- Ca$_2$IrB (No. 160): GGA-PBEsol density of states within about 0.2 eV of the Fermi energy 0.580 states/eV per atom, isotropic shear modulus μ (Hill approximation) 19.16 GPa, aggregate Young's modulus Y (VRH) 51.59 GPa, C$_{11}$ 125.3 GPa, C$_{12}$ 61.31 GPa, C$_{13}$ 18.95 GPa
- PdCuAsSe (No. 129): HISS density of states within about 0.2 eV of the Fermi energy 0.224 states/eV per atom
- Ni$_2$Ag$_3$ (No. 166): r2SCAN+rVV10 density of states within about 0.2 eV of the Fermi energy 0.769 states/eV per atom, DOS spin polarization near E$_F$ -59.07 %
- Sc3SbTe2 (Immm): GGA-PBEsol density of states within about 0.2 eV of the Fermi energy 0.598 states/eV per atom, isotropic shear modulus μ (Hill approximation) 35.86 GPa, aggregate Young's modulus Y (VRH) 91.90 GPa, Voigt-Reuss-Hill Poisson ratio ν$_{VRH}$ 0.281, longitudinal wave speed c$_L$ in a polycrystal 4.512 km/s, shear sound speed (polycrystalline) 2.489 km/s
- InBiS$_2$ (No. 13): optB86b-vdW density of states within about 0.2 eV of the Fermi energy 0.139 states/eV per atom
- In$_2$GaTe$_2$Se (No. 164), (11-20) biaxial strain, ε = +3%: optPBE-vdW (remark: doubtful) density of states within about 0.2 eV of the Fermi energy 0.479 states/eV per atom
- Ag$_4$Zn$_2$Ga (No. 65): r²SCAN density of states within about 0.2 eV of the Fermi energy 0.305 states/eV per atom
- L12 Mn$_3$Ge (No. 221): LDA density of states within about 0.2 eV of the Fermi energy 1.118 states/eV per atom, average Fermi velocity 1.965 10⁵ m/s, DOS spin polarization near E$_F$ 66.03 %, maximum local spin moment 1.575 μ_B [experimental value: ordered moment = 0.87 μB (powder, for Mn, saturation magnetisation per Mn)]
- ZrWS$_2$Te$_2$ (No. 156): r²SCAN density of states within about 0.2 eV of the Fermi energy 0.283 states/eV per atom
- AgZn$_2$Ga (No. 160), [1-100]–[11-20] shear strain: +1.12%: optB86b-vdW density of states within about 0.2 eV of the Fermi energy 0.280 states/eV per atom, average Fermi velocity 9.916 10⁵ m/s
- Mn$_2$PtB$_2$ (No. 65): mBEEF density of states within about 0.2 eV of the Fermi energy 0.423 states/eV per atom, DOS spin polarization near E$_F$ -13.21 %, maximum local spin moment 3.413 μ_B
- ZnCu$_3$ (No. 225): HSE density of states within about 0.2 eV of the Fermi energy 0.241 states/eV per atom, average Fermi velocity 14.34 10⁵ m/s
- Sr$_2$RuAuSi$_2$ (No. 115): HSE density of states within about 0.2 eV of the Fermi energy 0.309 states/eV per atom
- Pb$_3$Ge$_7$ (No. 160), keeping the Sn$_3$Ge$_7$ lattice: r²SCAN density of states within about 0.2 eV of the Fermi energy 0.182 states/eV per atom
- Hf$_3$VC$_2$N$_2$ (No. 99): r²SCAN density of states within about 0.2 eV of the Fermi energy 0.316 states/eV per atom
- LuScSe$_2$ (No. 166): HSE density of states within about 0.2 eV of the Fermi energy 0.450 states/eV per atom, average Fermi velocity 7.416 10⁵ m/s
- InVO$_2$ (No. 166), [0001]–[1-100] shear strain: +4.5%: r²SCAN density of states within about 0.2 eV of the Fermi energy 0.521 states/eV per atom, average Fermi velocity 1.953 10⁵ m/s, DOS spin polarization near E$_F$ 78.14 %, maximum local spin moment 1.547 μ_B, strain energy per atom 2.708 meV/atom, σ$_{shear}$ 1.452 GPa
- CoAu2AgIn (P3m1): PBEsol+SOC density of states within about 0.2 eV of the Fermi energy 0.930 states/eV per atom, maximum local spin moment 1.451 μ_B, magnitude of the largest atomic orbital magnetic moment 0.137 μ_B
- VWCr2 (Fm-3m): LAK density of states within about 0.2 eV of the Fermi energy 0.521 states/eV per atom, average Fermi velocity 5.303 10⁵ m/s
- T′-phase La$_2$CuO$_4$, +3% biaxial (110) strain at constant perpendicular cell length: HSE density of states within about 0.2 eV of the Fermi energy 0.087 states/eV per atom, strain energy per atom 24.69 meV/atom, average in-plane stress (tensile positive) 8.604 GPa
- WMo5 (Cmmm): r2SCAN+SOC density of states within about 0.2 eV of the Fermi energy 0.543 states/eV per atom
- ordered Si$_{0.5}$Ge$_{0.25}$Sn$_{0.25}$ (No. 156): LDA (VWN) density of states within about 0.2 eV of the Fermi energy 0.133 states/eV per atom
- Hf$_2$Sn (No. 140): HSE12+SOC density of states within about 0.2 eV of the Fermi energy 0.308 states/eV per atom
- CuAl2-type Zr$_2$Ni, uniaxial strain ε = +2.25% along [110]: LAK density of states within about 0.2 eV of the Fermi energy 0.871 states/eV per atom